First-principles data

Formula & Space group & System & Functional & Volume [Å³/atom] & measured \\
\hline
hexagonal VNbN2 & P-6m2 & - & r²SCAN & 9.8 & - \\
w-BN & P63mc & +3% (0001) biaxial strain & LDA & 6.1 & unstrained BN (F-43m): volume = 5.91 Å³/atom (diffraction) \\